| Compound | Symmetry | Case | Theory | Result | expt. |
|---|---|---|---|---|---|
| zinc-blende cadmium selenide | No. 216 | - | AM05 | elastic constant C33 61.9 GPa; elastic constant C44 23.6 GPa; elastic constant C66 23.6 GPa | - |
| ilmenite-type sodium bismuthate | - | - | HSE06, corrected for spin-orbit coupling | formation energy -1.01 eV/atom | - |
| CdCl2-type cobalt chloride | No. 166 | - | DFT (PBEsol) | formation energy -0.60 eV/atom | formation enthalpy = -312.5 kJ/mol (hexagonal, 298 K) |
| Ni | Fm-3m | - | r²SCANh | volume 10.5 Å³/atom | volume = 10.94 Å³/atom (293 K, diffraction) |
| LiV3O8 | P21/m | - | r²SCAN0 | volume 11.0 Å³/atom | volume = 11.48 Å³/atom (diffraction) |
| monoclinic HfO2 | P21/c | - | HSE06, corrected for spin-orbit coupling | computed least direct gap 5.79 eV | smallest direct gap = 5.61 eV (monoclinic, powder, 300 K, diffuse reflectance) |
| alpha-VIr | Cmmm | - | SCAN | volume 13.3 Å³/atom | volume = 13.67 Å³/atom (diffraction) |
| hexagonal In2EuAs2 | No. 194 | - | PBE0 | lattice constant a 4.235 Å; lattice constant c 18.044 Å | a = 4.207, c = 17.849 Å (hexagonal, single crystal, 150 K, single-crystal X-ray diffraction) |
| cubic thorium dioxide (ThO2) | No. 225 | using the r²SCAN-relaxed structure | r²SCANh | computed least direct gap 5.90 eV | band gap = 5.75 eV |
| delta-SnAu | No. 194 | - | HSE06+D3 | volume 21.9 Å³/atom | volume = 22.35 Å³/atom (diffraction) |
| hexagonal Pb3Zr5 | No. 193 | - | SCAN | lattice constant a 8.594 Å; lattice constant c 5.853 Å | a = 8.529, c = 5.864 Å (D8_8) |
| blue bronze Mo10K3O30 | - | - | revPBE | formation energy -1.90 eV/atom | - |
| CrB-type NiPr | - | - | vdW-DF2 | volume 24.3 Å³/atom | volume = 22.06 Å³/atom (diffraction) |
| bcc iron | No. 229 | - | BLYP | bulk modulus 169 GPa | bulk modulus = 172 GPa (α, 293 K) |
| α-rhodium(III) oxide | - | using the r²SCAN-relaxed structure | PBE0 | computed least direct gap 3.48 eV | Rh2O3 (III, Pbca): band gap = 1.2 eV |
| L12 Au3Pd | No. 221 | - | DFT (PBEsol) | formation energy -0.07 eV/atom | Au3Pd (alloy, Fm-3m): formation enthalpy = -32 kJ/mol (298 K, direct reaction calorimetry) |
| tetragonal zirconium silicon sulfide (ZrSiS) | No. 129 | - | DFT (PBEsol) | lattice constant a 3.517 Å; lattice constant c 8.037 Å | a = 3.544, c = 8.055 Å (diffraction) |
| braunite (Mn7SiO12) | - | - | HSEsol | spin moment of Mn 4.24 μB | - |
| orthorhombic InBa2SbSe5 | No. 36 | - | r²SCAN+rVV10, corrected for spin-orbit coupling | formation energy -1.40 eV/atom | - |
| tetragonal In5CoCe | No. 123 | - | r²SCAN+D4 | formation energy -0.33 eV/atom | - |
| half-Heusler SnPtMn | - | - | PET-OMat (a learned potential that was trained on PBE), at its own relaxed structure and not DFT's | formation energy -0.33 eV/atom | - |
| Cu2MgSiS4 | Pmn21 | - | DFT (PBEsol) | volume 18.3 Å³/atom | volume = 18.83 Å³/atom (293 K, diffraction) |
| α-Sn2Hg3K2S8 | - | - | vdW-DF-cx | volume 27.1 Å³/atom | volume = 27.20 Å³/atom (293 K, diffraction) |
| cubic InMnNi2 | No. 225 | - | RPBE | formation energy -0.10 eV/atom | formation enthalpy = -97.99 kJ/mol (298 K, direct reaction calorimetry) |
| tetragonal Mn2BaP2 | No. 139 | - | MS2 | formation energy -0.86 eV/atom | - |
| cubic elpasolite MnKCs2F6 | - | - | B3LYP | computed least direct gap 3.78 eV | - |
| B20 cobalt monosilicide | No. 198 | - | revPBE | bulk modulus 211 GPa | bulk modulus = 207 GPa |
| hexagonal Sn3Lu5 | No. 193 | - | DFT (r2SCAN) | volume 26.3 Å³/atom | - |
| tetragonal Cr5B3 | No. 140 | - | vdW-DF3-opt2 | net magnetic moment 0.00 μB/atom | - |
| BaCu2GeS4 | P3121 | - | r²SCAN+D4 | formation energy -0.97 eV/atom | - |
| σ-AlTa2 | - | - | rev-vdW-DF2 | lattice constant a 9.890 Å; lattice constant c 5.189 Å | a = 9.828, c = 5.232 Å (Nb2Al type) |
| rhombohedral bismuth selenide | No. 166 | - | DFT (PBE) | formation energy -0.39 eV/atom | formation enthalpy = -140.2 kJ/mol (298 K) |